According to r2SCAN+D3(BJ), HfZr2STe5 in Cm, no. 8 has an electronic density of states near the Fermi level (within about 0.2 eV) of 0.175 states/eV per atom.
At the r2SCAN level, Mo2CoNi(100) surface in I4/mmm, no. 139 (7.4 Å film) shows an electronic density of states near the Fermi level (within about 0.2 eV) of 0.823 states/eV per atom, a spin polarisation of the electronic states near the Fermi level of 10.49 % and a largest on-site spin moment of 1.584 Bohr magnetons.
At the HSE06 level, Ag2Al in C2/c, no. 15 shows an electronic density of states near the Fermi level (within about 0.2 eV) of 0.268 states/eV per atom.
At the HSE06 level, a (010) film of Fe2CoPt3 (about 11 Å thick ({110} on the underlying tetragonal axes), with Cu for the outermost Fe) shows an electronic density of states near the Fermi level (within about 0.2 eV) of 0.326 states/eV per atom, a spin polarisation of the electronic states near the Fermi level of -30.51 % and a largest on-site spin moment of 3.640 Bohr magnetons.
According to HISS, a (100) film of Fe2Pt2Ni5 (about 12 Å thick (on the ordered crystal's own axes)) has an electronic density of states near the Fermi level (within about 0.2 eV) of 0.258 states/eV per atom, a spin polarisation of the electronic states near the Fermi level of -11.97 % and a largest on-site spin moment of 3.352 Bohr magnetons.
At the vdW-DF3-opt1 level, a (001) film of InSn2 (about 7 Å thick, with Si for the outermost Sn) (remark: doubtful) shows an electronic density of states near the Fermi level (within about 0.2 eV) of 0.423 states/eV per atom.
At the PBEsol level, AuAg5(110) surface in P4/mmm, no. 123 (8.1 Å film) (remark: doubtful) shows an electronic density of states near the Fermi level (within about 0.2 eV) of 0.305 states/eV per atom.
According to PBEsol, the (100) surface of Y2ZnSn in P21/m (11.2 Å film) has an electronic density of states near the Fermi level (within about 0.2 eV) of 1.141 states/eV per atom.
According to PBEsol, SrAuIn(010) surface in Pnma, no. 62 (9.5 Å film) has an electronic density of states near the Fermi level (within about 0.2 eV) of 0.509 states/eV per atom.
At the r2SCAN level, Nb5Cu(110) surface in P4/mmm, no. 123 (9.3 Å film) shows an electronic density of states near the Fermi level (within about 0.2 eV) of 1.004 states/eV per atom.
According to r2SCAN, Pt4Cu in R-3m has an electronic density of states near the Fermi level (within about 0.2 eV) of 1.231 states/eV per atom.
At the r2SCAN level, the (10-10) surface of Hf2VC3 in P-3m1 (5.5 Å film) shows an electronic density of states near the Fermi level (within about 0.2 eV) of 0.284 states/eV per atom.
According to PBEsol, CaAu2Zn5(010) surface in Immm, no. 71 (11.1 Å film) has an electronic density of states near the Fermi level (within about 0.2 eV) of 0.375 states/eV per atom.
At the PBEsol level, LaScPt2Zn(100) surface in I-4m2, no. 119 (8.1 Å film) shows an electronic density of states near the Fermi level (within about 0.2 eV) of 0.763 states/eV per atom.
According to r2SCAN, CoCuSn6(10-10) surface in R-3, no. 148 (7.0 Å film) has an electronic density of states near the Fermi level (within about 0.2 eV) of 0.451 states/eV per atom.
According to HISS, nickel (Ni) in R-3m, no. 166 (remark: doubtful: the cells may be in different spin or electronic states, so their differences needn't come from the stated change) has an electronic density of states near the Fermi level (within about 0.2 eV) of 0.208 states/eV per atom, a spin polarisation of the electronic states near the Fermi level of -3.14 % and a largest on-site spin moment of 1.020 Bohr magnetons. Measurements on Ni (Fm-3m) find an ordered moment of 0.62 μB (for Ni, neutron scattering).
At the HSE06 level, Sc5SbSe4(100) surface in Immm, no. 71 (11.0 Å film) shows an electronic density of states near the Fermi level (within about 0.2 eV) of 0.453 states/eV per atom.
At the BEEF-vdW level, a (110) film of NbVMn2 (about 10 Å thick) shows an electronic density of states near the Fermi level (within about 0.2 eV) of 0.875 states/eV per atom.
According to PBEsol, V3C(110) surface in Cmcm, no. 63 (8.4 Å film) has an electronic density of states near the Fermi level (within about 0.2 eV) of 0.778 states/eV per atom.
At the PBEsol level, Rh5NiAl4 in P4/mmm, no. 123 shows an electronic density of states near the Fermi level (within about 0.2 eV) of 0.548 states/eV per atom, a spin polarisation of the electronic states near the Fermi level of -51.64 %, a Voigt–Reuss–Hill shear modulus of 103.7 GPa, a Young's modulus (Voigt–Reuss–Hill average) of 268.3 GPa, an elastic stiffness c11 of 321.0 GPa and an elastic stiffness c12 of 160.0 GPa.
According to LDA, PdNi3 in R-3m, no. 166 has an electronic density of states near the Fermi level (within about 0.2 eV) of 1.698 states/eV per atom, an average vF of 2.453 10⁵ m/s, a spin polarisation of the electronic states near the Fermi level of -76.53 % and a largest on-site spin moment of 0.673 Bohr magnetons.
According to LDA, Pt2In3(10-10) surface in P-3m1, no. 164 (7.9 Å film) has an electronic density of states near the Fermi level (within about 0.2 eV) of 0.329 states/eV per atom.
At the PBEsol level, the (010) surface of Hf5C4N in Immm (9.2 Å film) shows an electronic density of states near the Fermi level (within about 0.2 eV) of 0.223 states/eV per atom.
At the HSE06 level, V3Ru4Zn(11-20) surface in R-3m, no. 166 (10.5 Å film) shows an electronic density of states near the Fermi level (within about 0.2 eV) of 0.370 states/eV per atom.
According to LDA, the (100) surface of Ca5LaN4 in C2/m (22.7 Å film) has an electronic density of states near the Fermi level (within about 0.2 eV) of 0.309 states/eV per atom.
According to r2SCAN+SOC, Hf2MoZn2(100) surface in Cmmm, no. 65 (3.6 Å film) has an electronic density of states near the Fermi level (within about 0.2 eV) of 0.962 states/eV per atom.
According to r2SCAN+SOC, Y2HfN3(001) surface in I4/mmm, no. 139 (14.1 Å film) has an electronic density of states near the Fermi level (within about 0.2 eV) of 0.268 states/eV per atom.
At the PBEsol level, Y2MnGa3(10-10) surface in P63/mmc, no. 194 (9.5 Å film) shows an electronic density of states near the Fermi level (within about 0.2 eV) of 0.763 states/eV per atom, a spin polarisation of the electronic states near the Fermi level of -15.74 % and a largest on-site spin moment of 2.970 Bohr magnetons.
According to HSE06, a (101) film of VMo4Si3 (about 11 Å thick (on the ordered crystal's own axes), with W for the outermost Mo) has an electronic density of states near the Fermi level (within about 0.2 eV) of 0.559 states/eV per atom.
According to HSE06, a (110) film of RuPtNi2Al2 (about 8 Å thick) has an electronic density of states near the Fermi level (within about 0.2 eV) of 0.417 states/eV per atom.
At the PBEsol level, the (110) surface of CaPdBi in F-43m (9.5 Å film) shows an electronic density of states near the Fermi level (within about 0.2 eV) of 0.662 states/eV per atom.
At the r2SCAN+rVV10 level, Mn4RhCo3 in I4/mmm, no. 139 shows an electronic density of states near the Fermi level (within about 0.2 eV) of 0.698 states/eV per atom, a spin polarisation of the electronic states near the Fermi level of 72.98 % and a largest on-site spin moment of 3.220 Bohr magnetons.